How well do first-principles methods describe C22H12S (P21)?

Volume. Calculations give 9.4 Å³/atom with r²SCAN+rVV10. Experiment gives 9.98 Å³/atom (298 K, diffraction).